Calculated properties

Calculations on the (010) surface of sinoite (Si2N2O) (5.5 Å thin film) with GGA-PBE yield a calculated bandgap of 3.11 eV.
With HSE06@PBE, we obtain for an isolated sheet of 3R-WS2 (N = 2 layers) a calculated bandgap of 1.90 eV. As measured, WS2 (R3m) has an optical gap of 2.0 eV (nanostructure, 1 layer, 295 K, photoluminescence).
With HSE, we obtain for an isolated sheet of epsilon-InSe in P-6m2 (N = 2 layers) a calculated bandgap of 1.76 eV. Experiment gives InSe (P-6m2) an optical gap of 1.9 eV (film, 2 layers, 300 K, photoluminescence).
Calculations on the (11-20) surface of RuCuAl4 intermetallic in R-3m (8.1 Å thin film) with r²SCAN yield a calculated bandgap of 0.00 eV.
With revTPSS, we obtain for a (11-20)-oriented ordered GaP0.6As0.4 surface in R3m (3.9 Å thin film) a calculated bandgap of 1.74 eV. Measurements on bulk GaP0.6As0.4 (alloy, F-43m) find a band gap of 2.1 eV (300 K).
Calculations on Li2TaNbO6 (lithium tantalum niobium oxide) in R3 with PBE0 yield a calculated bandgap of 5.74 eV.
With GGA-PBEsol, we obtain for In4HfGeSi2O14 in Cm a calculated bandgap of 2.47 eV.
With r²SCAN, we obtain for ordered InP0.5As0.5 in R3m a calculated bandgap of 0.51 eV.
Calculations on a film with its surfaces parallel to the (11-20) planes of Y2ScAlO6 (yttrium scandium aluminum oxide) (approx. thickness 8 Å, S instead of the outermost O) with GGA-PBEsol yield a calculated bandgap of 3.10 eV.
Calculations on a sheet of C in R-3m (5 layers) with DFT-LDA yield a calculated bandgap of 0.00 eV. In the lab, C (graphene) shows a band gap of 0.5 eV (monolayer, film, epitaxial layer periodically bonded to SiC substrate, grown at 1360 C; not free-standing graphene, angle-resolved photoemission).
With HSEsol, we obtain for Na2SrV4O12 in P4/nbm a calculated bandgap of 4.43 eV.
With HSE06@PBE, we obtain for the (11-20) surface of KSr2AsI2 in P-6m2 (9.0 Å film) a calculated bandgap of 1.37 eV.
With HSE, we obtain for rutile TiO2 in P42/mnm a calculated bandgap of 3.36 eV. When it is measured, the band gap is 3.1 eV (rutile, bulk).
Calculations on GaAlO3 (gallium aluminum oxide) in R3m with DFT-LDA yield a calculated bandgap of 1.90 eV. Experiment gives GaAlO3 (alloy, R-3c) a band gap of 6.45 eV (film, XPS energy-loss onset).
With DFT-LDA, we obtain for the (11-20) surface of CrFeTe2 in P-3m1 (6.0 Å film) a calculated bandgap of 0.00 eV.
Calculations on a film with its surfaces parallel to the (0001) planes of TaSi2 (tantalum silicide) (approx. thickness 9 Å, Mo instead of the outermost Ta) with PW91 yield a calculated bandgap of 0.00 eV.
With rev-vdW-DF2, we obtain for a (10-10)-oriented hexagonal close-packed Tc surface (11.8 Å thin film) a calculated bandgap of 0.00 eV. Measurements on bulk Tc (hcp, P63/mmc) find a band gap of 0 eV (a metal, no gap).
With r²SCAN, we obtain for CaSn3SeS3 in P4/mmm a calculated bandgap of 0.00 eV.
With HSE06@PBE, we obtain for a sheet of Bi3SbTe6 in Pm (3 layers) a calculated bandgap of 0.64 eV.
With r2SCAN0+D4, we obtain for the (11-20) surface of Li2FCl in P3m1 (10.7 Å film) a calculated bandgap of 8.02 eV.
Calculations on WMoO6 in P4cc with B3LYP yield a calculated bandgap of 2.28 eV.
Calculations on Mg2SnSiN4 in P21 with r²SCAN yield a calculated bandgap of 2.79 eV.
With GGA-PBE, we obtain for a film with its surfaces parallel to the (001) planes of HfC (hafnium carbide) (approx. thickness 9 Å, Zr instead of the outermost Hf) a calculated bandgap of 0.00 eV.
With GGA-PBEsol, we obtain for a (11-20)-oriented Ga3As2Sb surface in P3m1 (6.2 Å thin film) (remark: doubtful: the gap is so narrow that the bands may be crossed or inverted) a calculated bandgap of 0.12 eV.
Calculations on a (010)-oriented gamma-Y2Si2O7 surface (10.8 Å thin film) with rev-vdW-DF2 yield a calculated bandgap of 4.08 eV.
Calculations on the (100) surface of La3Pb7 intermetallic in Cmmm (4.8 Å thin film) with GGA-PBEsol yield a calculated bandgap of 0.00 eV.
With GGA-PBEsol, we obtain for YScTaNbO8 in P2 a calculated bandgap of 3.72 eV.
Calculations on an isolated sheet of Sn2GeSe6 in P-31m (layer count 1) with HSE06@PBE yield a calculated bandgap of 1.04 eV.
Calculations on an isolated sheet of ordered In0.5Ga0.5S in R3m (layer count 1) with DFT-LDA yield a calculated bandgap of 1.79 eV.
With HSE, we obtain for a (001) film of ZrSi2 (about 9 Å thick, with Ta for the outermost Zr) a calculated bandgap of 0.00 eV.
With HSE06@PBE, we obtain for the (110) surface of ZnO (zinc oxide) in F-43m (6.4 Å thin film) a calculated bandgap of 3.00 eV. Experimentally, bulk ZnO (zinc blende, F-43m) has a band gap of 3.27 eV.
Calculations on rhombohedral Sb2Te3 with HSE yield a calculated bandgap of 0.35 eV. In experiments on it, the band gap is 0.2 eV (layered quintuple-layer structure, scanning tunneling spectroscopy).